DFT results

orthorhombic intermetallic CsRbTlBi (010) surface (#44), film thickness 12.5 Å | DFT-PBEsol | surface energy 0.19 J/m2
K2H2AlOF5 (Cmcm) | evGW0@r2SCAN | calculated widest gap near the Fermi level 10.69 eV | calculated gap between filled and empty levels 10.69 eV
Mg3Ag12Al (P4/mmm), neutral Al-on-Mg antisite (site 2 of 2), 32-atom cell | rMS-RPBEl | density of states within about 0.4 eV of the Fermi level 0.305 states/eV per atom
orthorhombic MgAg$_2$SnTe$_2$Se$_2$ (#42) | SevenNet-l3i5 (machine-learned potential) | volume 31.3 Å³/atom
rhombohedral Au$_4$AlP$_{10}$ (gold aluminum phosphide) (#160), neutral vacant Au site (4-fold site), periodic cell with 30 atoms | DFT-PBEsol | density of states within about 0.4 eV of the Fermi level 0.271 states/eV per atom
monoclinic Ga$_4$Al$_3$N$_5$P$_2$ (#8), neutral vacant Ga site (site 2 of 4), periodic cell with 28 atoms | DFT-r2SCAN | mean outward shift of the defect site's first shell of neighbours 0.281 Å | largest shift of a host atom 0.352 Å
Ba2MnO3 (C2/c) | rigid-ion Morse (force field) (remark: not the ground state) | shear modulus (Hill average) 27.28 GPa | Young's modulus (Hill average) 71.07 GPa | Poisson's ratio (Hill average) 0.303
orthorhombic Bi$_2$OS$_2$ (#67) | HSE06+D3(BJ) | calculated widest gap near the Fermi level 1.267 eV | calculated gap between filled and empty levels 1.267 eV; vs measured: Bi2OS2 (tetragonal layered, CeOBiS2 type, P4/nmm): band gap = 0.99 eV (powder, diffuse reflectance)
orthorhombic Sn$_4$Sb$_3$Te (#65), neutral native Sb interstitial, 32-atom simulation cell, with respect to the elemental phases | PET-MAD-S 1.6 (machine-learned potential) | formation energy 1.72 eV
tetragonal intermetallic Co$_8$Cu (#139), neutral vacant Co site (next to 10 Co and 2 Cu), 27-atom supercell, Cu-rich conditions | MACE-MPA-0 (machine-learned potential) | formation energy 1.73 eV
orthorhombic MgRhSi$_2$ (magnesium rhodium silicide) (#63), (010) surface, film thickness 17.9 Å | r2SCAN+D3(BJ)-ATM | density of states within about 0.2 eV of the Fermi level 0.225 states/eV per atom
monoclinic InGa$_4$P$_3$NSb (#8) | optPBE-vdW | calculated band gap 0.00 eV
Cu3Au-type MnPt$_3$, Ta substituting for Mn, site fraction 1/8 | PBEsol+DMFT | largest lasting moment of a d shell in the paramagnet 3.936 μB | largest instantaneous moment of a d shell 4.040 μB
Ge5Si (P-62m), (10-10) surface, 11.9 Å film, hydrogen-capped | SCAN | calculated smallest direct gap 1.348 eV
tetragonal intermetallic Hf$_2$Pd$_3$Ag (#99), neutral C interstitial, 24-atom simulation cell, with respect to the elemental phases | r2SCAN+SOC (remark: doubtful: it includes the strain energy of another functional's geometry) | formation energy 1.26 eV
CdHg4S2Se3 (Imm2), (100) surface, 6.4 Å film | DFT-HSE06 | calculated band gap 1.63 eV
tetragonal AgSO$_4$ (100) surface (#82), film thickness 8.8 Å | DFT-r2SCAN | calculated band gap 0.00 eV
tetragonal intermetallic TiTaMo$_2$ (#123), vanadium substituting for Ta, site fraction 1/8 | DFT-r2SCAN | density of states within about 0.4 eV of the Fermi level 1.172 states/eV per atom
tetragonal intermetallic Ca$_5$ZnIn$_4$ (#123) | DFT (LDA) | density of states within about 0.2 eV of the Fermi level 0.487 states/eV per atom
rhombohedral PdRuF$_6$ (palladium ruthenium fluoride) (#148) | DFT-r2SCAN | volume 13.0 Å³/atom
orthorhombic IrCo$_3$Si$_2$ (iridium cobalt silicide) (#26), neutral Si-on-Ir antisite, periodic cell with 24 atoms | DFT-r2SCAN | density of states within about 0.4 eV of the Fermi level 0.512 states/eV per atom | spin polarisation near the Fermi level -25.01 % | net spin moment of the cell 7.688 μB | largest spin moment on one atom 1.329 μB
tetragonal intermetallic Zr$_4$Au$_3$In (#123) | MS-B86bl | density of states within about 0.4 eV of the Fermi level 0.948 states/eV per atom
TiNb2Mo3 (P4/mmm), Cr substituting for Nb, 1 in 8 | optB88-vdW | density of states within about 0.4 eV of the Fermi level 0.994 states/eV per atom
trigonal Hf$_4$Pd$_4$Te$_{15}$Cl (#156) | optB88-vdW | density of states within about 0.4 eV of the Fermi level 0.397 states/eV per atom
cubic ordered Al$_{0.25}$In$_{0.75}$As (#215) | DFT-r2SCAN | highest zone-centre vibration of the computed cell 329.3 cm⁻¹
Sc6CrTe2 (P-62m) | r2SCAN+SOC | density of states within about 0.4 eV of the Fermi level 0.727 states/eV per atom
trigonal Zn$_8$S$_4$Se$_3$Te (#156), P substituting for S (site 3 of 4), site fraction 1/12 | DFT-PBEsol | substitution energy 2.10 eV
stannite Cu$_2$HgGeS$_4$, Nb substituting for Hg, site fraction 1/5 | r2SCAN+D3(BJ)-ATM | net spin moment of the cell 1 μB | largest spin moment on one atom 0.702 μB
hexagonal FeCo$_6$P$_4$ (iron cobalt phosphide) (#187), neutral vacant Co site (4-fold site), 33-atom simulation cell, with respect to the elemental phases | MACE-MPA-0 (machine-learned potential) (remark: not the ground state) | formation energy 0.99 eV
orthorhombic Cu$_2$CdSiS$_2$Te$_2$ (110) surface (#42), film thickness 14.4 Å | DFT (LDA) | ionization energy 5.07 eV
4H(a)-TaSe$_2$, nanosheet, 2-layer-thick film | r2SCAN+D3(BJ) | density of states within about 0.2 eV of the Fermi level 0.775 states/eV per atom
tetragonal intermetallic SrPt$_4$Ga$_2$ (001) surface (#136), film thickness 6.0 Å | DFT-HSE06 | work function 4.15 eV